Computed values

formula  symmetry  case  theory  remark  result  lab value
Hg<sub>4</sub>S<sub>2</sub>SeTe  #156  P3m1 chemical order, 10% hetero-pairs  MACE-MPA-0 (machine-learned potential)  -  energy relative to the P3m1 ordering with 40% unlike pairs 1.020 meV per atom  -
TiRuPb  #189  at a pressure of 2 GPa  PW91  doubtful: it relaxed to a cell whose proportions differ from the given one's by over 8%  volume 19 Å^3/atom  -
CoPt<sub>3</sub>Si<sub>4</sub>  #6  -  DFT-r2SCAN  doubtful: it includes the strain energy of another functional's geometry  E<sub>f</sub> -0.6 eV atom⁻¹  -
MoSn<sub>3</sub>S<sub>8</sub>  #166  -  PET-MAD-S 1.6 (machine-learned potential)  -  E<sub>f</sub> -0.5 eV atom⁻¹  -
Cu<sub>3</sub>SbSe<sub>4</sub>  #121  [110], [001] shear strain component = +4.5%  DFT-PBEsol  -  DOS within ~0.2 eV of E<sub>F</sub> 0.316 states/eV per atom  -
Al2TaNbO8  Cm  -  DFT-PBEsol  -  volume 12 Å^3/atom  -
WSSe  #187  -0.8% equibiaxial strain in (0001)  DFT (LDA)  -  computed E<sub>g</sub> 0.5 eV  WSSe (P3m1): optical gap = 1.9 eV (film, 1 layer, 0 K, photoluminescence)
YBiV<sub>2</sub>O<sub>8</sub>  #82  -  DFT-PBE  -  computed E<sub>g</sub> 2.4 eV  Bi0.5Y0.5VO4 (alloy, I41/amd): band gap = 2.7 eV (diffuse reflectance onset)
WP<sub>2</sub> (tungsten diphosphide)  #12  -  DFT-PBE  -  smallest first-neighbour distance of phosphorus 2.200 angstrom; longest P–X distance (X = first-shell neighbor) 2.779 angstrom  -
BiNbBr<sub>8</sub>  #12  -  PET-OMat-S+D3(BJ) (machine-learned potential)  without LO-TO splitting  ω<sub>max</sub>(Γ) 276 1/cm  -
Na<sub>2</sub>O (sodium oxide)  #224  -  PET-MAD-S 1.6 (machine-learned potential)  -  volume 21 Å^3/atom  Na2O (Fm-3m): volume = 14.25 Å³/atom (diffraction)
NbFeCo<sub>3</sub>Cu<sub>3</sub>  #115  uniaxially strained by -3.6% along [001]  PET-OMat-S (machine-learned potential)  -  E<sub>strained</sub> − E<sub>unstrained</sub> 5.760 meV per atom; uniaxial stress (+ tensile, − compressive) -4.163 GPa  -
Pb2HfSnO6  P4/mmm  at 5 GPa  DFT-PBEsol  -  conduction-band effective mass 0.27 m_e  -
EuCo2Al9  P6/mmm  +3% uniaxial strain along [1-100]  MACE-MPA-0 (machine-learned potential)  -  volume 18 Å^3/atom  unstrained EuCo2Al9 (P6/mmm): volume = 17.40 Å³/atom (293 K, diffraction)
ordered Hg<sub>0.75</sub>Zn<sub>0.25</sub>  #221  -  DFT-PBE  doubtful  average band velocity magnitude at E<sub>F</sub> 12.43 10⁵ m/s  -
Ba2ZrRuO6  P4/mmm  -  MACE-MPA-0 (machine-learned potential)  -  volume 14 Å^3/atom  -
germanium-I  -  -  MACE-MPA-0 (machine-learned potential)  -  bulk modulus 73 GPa  bulk modulus = 76.8 GPa
Ca<sub>4</sub>GeBr<sub>4</sub>  #215  -  DFT-PBE  -  volume 36 Å^3/atom  -
TaNb<sub>2</sub>VO<sub>10</sub>  #38  -  optB88-vdW  -  conduction-band effective mass 1.16 m_e  -
Cd<sub>2</sub>HfZrO<sub>6</sub>  #123  -  SevenNet-l3i5 (machine-learned potential)  -  volume 14 Å^3/atom  -
HfPtS<sub>4</sub>  #156  -  r2SCAN+D3(BJ)  doubtful  hole effective mass (harmonic mean over directions) 1.199 m_e  -
spinel Sn3N4  Fd-3m  at 6 GPa  PET-MAD-S 1.6 (machine-learned potential)  -  volume 13 Å^3/atom  -
klockmannite copper(II) selenide  #194  +0.8% equibiaxial strain in (0001)  PET-OMat-S (machine-learned potential)  -  E<sub>strained</sub> − E<sub>unstrained</sub> 1.479 meV per atom; ⟨σ<sub>∥</sub>⟩ (tension positive) 1.420 GPa  -
demicheleite-(I) (bismuth sulfoiodide)  -  uniaxially strained by -1.5% along [100]  r2SCAN+D3(BJ)  -  hole effective mass (harmonic mean over directions) 1.379 m_e; E<sub>strained</sub> − E<sub>unstrained</sub> 0.683 meV per atom; uniaxial stress (+ tensile, − compressive) -0.454 GPa  -
CsFe<sub>2</sub>SiAs  #107  alternating spin-up and spin-down (001) planes  optB88-vdW  -  magnetization M 0.0 μ_B/atom  -
perovskite rubidium manganese fluoride  -  -  PBE+U  -  Debye characteristic temperature from elastic data 374.2 K  Debye temperature = 375 K (300 K, from elastic constants)
ordered Mg<sub>0.6</sub>Zn<sub>0.4</sub>Se  #139  -  DFT-PBEsol  -  elastic tensor component C<sub>44</sub> 41.38 GPa; Hill-averaged Poisson ratio 0.245; longitudinal sound velocity v<sub>l</sub> (polycrystalline) 5.026 km/s; speed of sound (shear waves, polycrystal) 2.921 km/s; Debye characteristic temperature from elastic data 358.5 K  -
Nb<sub>3</sub>MoO<sub>6</sub>  #146  +1% equibiaxial strain in (0001)  rSCAN  -  computed E<sub>g</sub> 0.0 eV  -
ordered Zr<sub>0.5</sub>Ti<sub>0.5</sub>C  #59  -  DFT-PBEsol  -  E<sub>f</sub> -0.9 eV atom⁻¹  -
CaB<sub>6</sub> (calcium hexaboride)  #221  +1.6% equibiaxial strain in (110)  rVV10  -  E<sub>strained</sub> − E<sub>unstrained</sub> 4.580 meV per atom; ⟨σ<sub>∥</sub>⟩ (tension positive) 4.399 GPa  -
Al<sub>2</sub>PBr  -  atomically thin sheet  DFT-PBEsol  -  conduction-band effective mass 0.28 m_e  -
ZrW<sub>3</sub>C<sub>4</sub>  #166  using the ZrNb<sub>3</sub>C<sub>4</sub> cell parameters  DFT-r2SCAN  -  computed E<sub>g</sub> 0.0 eV  -